First-principles data

RhAsS in P2₁3, #198
functional: PET-OMAD-S+D3(BJ) (machine-learned potential)
average volume per atom: 15.5 Å³ per atom

orthorhombic LaGaO3 in Pnma, +3.6% shear strain between [100] and [010]
functional: r²SCAN
remark: doubtful; without LO-TO splitting
maximum zone-center phonon frequency (no LO-TO splitting): 713 cm^-1

ceria (CeO2) in Fm-3m, +0.5% biaxial strain in the (111) plane
functional: optPBE-vdW
remark: without LO-TO splitting
maximum zone-center phonon frequency (no LO-TO splitting): 417 cm^-1
measured: unstrained CeO2 (cubic fluorite, Fm-3m): highest zone-centre phonon = 462 cm⁻¹ (powder, Raman spectroscopy)

Ta₅Cr in C2/m, #12, [001] axis strained uniaxially by +2%
functional: PET-OMat-S (machine-learned potential)
average volume per atom: 17.3 Å³ per atom